Simulation summary

Task: estimate the PET-MAD-S 1.6 (machine-learned potential) result for ReO3-type O₃W (uniaxial strain ∥ [111]: +3%) (remark: without LO-TO splitting).
Answer: highest Γ-point phonon frequency 577 cm-1

Q: What does PET-OMAD-S (machine-learned potential) give for In₃N₆Sc₂Y in C2/m, #12 (uniaxial strain ∥ [010]: +1.6%)?
A: The mean atomic volume is 13 Å3/atom.

Q: What does WC give for Fe7Pt in Im-3m (on the lattice of Fe7Co)?
A: The magnetic moment per atom is 1.9 μB per atom.

Task: estimate the PBEsol+D3 result for Ga₂SSe in P-6m2, #187 (biaxial ε∥ = -1.5%, (0001) plane) (remark: without LO-TO splitting).
Answer: highest Γ-point phonon frequency 367 cm-1
In experiments on unstrained GaSe0.5S0.5 (alloy, layered hexagonal, P63/mmc), the highest zone-centre phonon is 340 cm⁻¹ (Raman spectroscopy).

Q: What does GGA-PBEsol give for C₂PbSn in P3m1, #156?
A: The compression modulus is 115 GPa.

Q: What does PET-OMat-S (machine-learned potential) give for Ag₂Ir₃Pt in P4mm, #99?
A: The heat of formation is 0.1 eV atom⁻¹.

Q: What does DFT-LDA give for IrRh2Sn in I4/mmm (+3.6% uniaxial strain along [001], other dimensions held)?
A: The density of states within about 0.2 eV of the Fermi energy is 1.255 states/eV per atom and the mean carrier speed at the Fermi energy is 2.116 10⁵ m/s.

Task: estimate the GGA-PBE result for B₂Co₅Mn₂Sc in P4/mbm, #127.
Answer: magnetic moment per atom 0.9 μB per atom

Task: estimate the GLLB-SC result for MoS₃SeW in P3m1, #156 (biaxial ε∥ = -0.5%, (0001) plane).
Answer: calculated minimum vertical band gap 1.465 eV

Task: estimate the r2SCAN+rVV10 result for Co₂RhRu in Cmmm, #65 ((001)-plane biaxial strain: +1.6%, cell clamped out of plane).
Answer: magnetic moment per atom 1.6 μB per atom

Task: estimate the GGA-PBE result for Nb₅Si₃ in P6₃/mcm, #193.
Answer: mean atomic volume 16 Å3/atom
In experiments on Nb5Si3 (I4/mcm), the volume is 16.03 Å³/atom (diffraction).

Task: estimate the GGA-PBE result for GeIn₂O₇Si in Cm, #8 (biaxial ε∥ = +2.4%, (001) plane).
Answer: distance from germanium to the furthest atom in its first coordination sphere 1.774 Å and strain perpendicular to the (001) plane -2.507 %